First-principles data

[DFT (LDA)] SrCaPb2S6 (I-42m) (remark: doubtful): D(E) averaged from about 0.2 eV below to about 0.2 eV above E_F = 0.074 states/eV per atom
[revPBE] MnFePt6 (P4/mmm): D(E) averaged from about 0.2 eV below to about 0.2 eV above E_F = 0.802 states/eV per atom, spin polarization around the Fermi energy = 4.57 %, largest single-site spin moment (m_max) = 3.812 Bohr magnetons
[r2SCAN+D3(BJ)-ATM] Cu3Se2 (P-421m): D(E) averaged from about 0.2 eV below to about 0.2 eV above E_F = 0.842 states/eV per atom
[LDA (VWN)] CaMnBi2 (P4/nmm): D(E) averaged from about 0.2 eV below to about 0.2 eV above E_F = 0.387 states/eV per atom, largest single-site spin moment (m_max) = 3.566 Bohr magnetons [observed: ordered moment = 3.73 μB (for Mn, 10 K, neutron powder diffraction)]
[DFT-PBEsol] AgLiSe (P4/mmm): D(E) averaged from about 0.2 eV below to about 0.2 eV above E_F = 0.177 states/eV per atom, Fermi velocity averaged over the Fermi surface = 4.966 10⁵ m/s, c11 = 38.32 GPa, c12 = 18.07 GPa, c13 = 15.63 GPa, c33 = 195.6 GPa
[DFT-PBE] ZrTa2NbN4 (Cmmm), at 3 GPa: D(E) averaged from about 0.2 eV below to about 0.2 eV above E_F = 0.386 states/eV per atom
[rSCAN] Pt2Pd2GeSi3 (Pm), +2% biaxial strain in the (001) plane: D(E) averaged from about 0.2 eV below to about 0.2 eV above E_F = 0.220 states/eV per atom
[DFT-PBE] Ta4MoWCo2 (P4/mmm), +2.25% (110) biaxial strain: D(E) averaged from about 0.2 eV below to about 0.2 eV above E_F = 0.615 states/eV per atom, spin polarization around the Fermi energy = 52.03 %, largest single-site spin moment (m_max) = 1.125 Bohr magnetons, E(ε) − E(0) = 17.42 meV per atom, average in-plane normal stress (+ tensile, − compressive) = 7.798 GPa
[DFT (LDA)] ordered PdGe0.25Si0.75 (Pm): D(E) averaged from about 0.2 eV below to about 0.2 eV above E_F = 0.238 states/eV per atom
[r2SCAN+rVV10] FePtPdNi (P2/m), uniaxial strain ∥ [100]: +4.5%: D(E) averaged from about 0.2 eV below to about 0.2 eV above E_F = 0.786 states/eV per atom, Fermi velocity averaged over the Fermi surface = 3.708 10⁵ m/s, spin polarization around the Fermi energy = -58.43 %, largest single-site spin moment (m_max) = 3.294 Bohr magnetons
[r2SCAN+rVV10] Ta2Ti3CN4 (Cm): D(E) averaged from about 0.2 eV below to about 0.2 eV above E_F = 0.504 states/eV per atom
[DFT-PBE] Ga3NPAs (Cm), +1% biaxial strain in the (001) plane: D(E) averaged from about 0.2 eV below to about 0.2 eV above E_F = 0.012 states/eV per atom
[DFT-PBEsol] In2NSb (R3m): D(E) averaged from about 0.2 eV below to about 0.2 eV above E_F = 0.349 states/eV per atom
[DFT-PBEsol] TiTaN2 (P3m1): D(E) averaged from about 0.2 eV below to about 0.2 eV above E_F = 0.705 states/eV per atom, Fermi velocity averaged over the Fermi surface = 2.799 10⁵ m/s
[DFT-PBE] Hf2GeO3 (P-6m2): D(E) averaged from about 0.2 eV below to about 0.2 eV above E_F = 0.603 states/eV per atom
[WC] Sr2N (R-3m), under uniaxial strain of +2.4% in the [0001] direction, other dimensions fixed: D(E) averaged from about 0.2 eV below to about 0.2 eV above E_F = 0.276 states/eV per atom, Fermi velocity averaged over the Fermi surface = 5.365 10⁵ m/s, E(ε) − E(0) = 2.817 meV per atom, uniaxial normal stress (compression negative) = 1.353 GPa
[rVV10] NiSi2 (Fm-3m): D(E) averaged from about 0.2 eV below to about 0.2 eV above E_F = 0.308 states/eV per atom, Fermi velocity averaged over the Fermi surface = 7.099 10⁵ m/s
[DFT-PBEsol] P2O2Se (I4/mmm), in the unit cell of P2O2S: D(E) averaged from about 0.2 eV below to about 0.2 eV above E_F = 0.111 states/eV per atom
[DFT-PBEsol] Ti2Te2P, two-dimensional crystal: D(E) averaged from about 0.2 eV below to about 0.2 eV above E_F = 0.496 states/eV per atom
[DFT (LDA)] ZrIr4Zn (F-43m): D(E) averaged from about 0.2 eV below to about 0.2 eV above E_F = 0.782 states/eV per atom
[DFT (r2SCAN)] ordered W0.4Mo0.6 (C2/m), uniaxial strain ∥ [100]: +0.75%: D(E) averaged from about 0.2 eV below to about 0.2 eV above E_F = 0.504 states/eV per atom, E(ε) − E(0) = 0.990 meV per atom, uniaxial normal stress (compression negative) = 2.881 GPa
[DFT (r2SCAN)] PdRu3Ge2Si2 (Pm), in the unit cell of PdNi3Ge2Si2: D(E) averaged from about 0.2 eV below to about 0.2 eV above E_F = 0.576 states/eV per atom
[DFT-PBEsol] bcc Fe (Im-3m): D(E) averaged from about 0.2 eV below to about 0.2 eV above E_F = 0.953 states/eV per atom, Fermi velocity averaged over the Fermi surface = 4.157 10⁵ m/s, spin polarization around the Fermi energy = 44.60 %, Voigt–Reuss–Hill shear modulus = 98.95 GPa, Hill Young's modulus E_H = 257.8 GPa, c11 = 313.6 GPa [observed: shear modulus = 81.4 GPa (polycrystal, 293 K, soft), Young's modulus = 210 GPa (99% Fe), C11 = 231.4 GPa (bcc, single crystal, 298 K)]
[optB88-vdW] TiGeSi (Fdd2): D(E) averaged from about 0.2 eV below to about 0.2 eV above E_F = 0.370 states/eV per atom
[DFT (r2SCAN)] zinc-blende GaBi: D(E) averaged from about 0.2 eV below to about 0.2 eV above E_F = 0.076 states/eV per atom
[DFT-PBE] RhNiAs (P4/nmm): D(E) averaged from about 0.2 eV below to about 0.2 eV above E_F = 0.193 states/eV per atom
[DFT-PBEsol] Ir2Co3Al5 (P-6m2): D(E) averaged from about 0.2 eV below to about 0.2 eV above E_F = 1.111 states/eV per atom, spin polarization around the Fermi energy = -0.68 %, largest single-site spin moment (m_max) = 1.083 Bohr magnetons
[DFT-PBEsol] Sr2HfNbO6 (I4/m): D(E) averaged from about 0.2 eV below to about 0.2 eV above E_F = 0.240 states/eV per atom
[DFT-PBE] MgIn3 (I4/mmm): D(E) averaged from about 0.2 eV below to about 0.2 eV above E_F = 0.438 states/eV per atom, Fermi velocity averaged over the Fermi surface = 12.19 10⁵ m/s, Voigt–Reuss–Hill shear modulus = 7.63 GPa, Hill Young's modulus E_H = 21.41 GPa, relative total energy (P4/mmm phase taken as zero) = -3.20 meV per atom, Poisson's ratio from the Hill-averaged bulk and shear moduli = 0.404
[r2SCAN+rVV10] VMoC (I-4m2): D(E) averaged from about 0.2 eV below to about 0.2 eV above E_F = 0.675 states/eV per atom
[DFT-PBEsol] Ru6Ge2Si (P-6), +1% (0001) biaxial strain: D(E) averaged from about 0.2 eV below to about 0.2 eV above E_F = 0.817 states/eV per atom, E(ε) − E(0) = 3.468 meV per atom, average in-plane normal stress (+ tensile, − compressive) = 3.927 GPa
[rev-vdW-DF2] CuBiS2 (P3m1): D(E) averaged from about 0.2 eV below to about 0.2 eV above E_F = 0.522 states/eV per atom, Fermi velocity averaged over the Fermi surface = 3.687 10⁵ m/s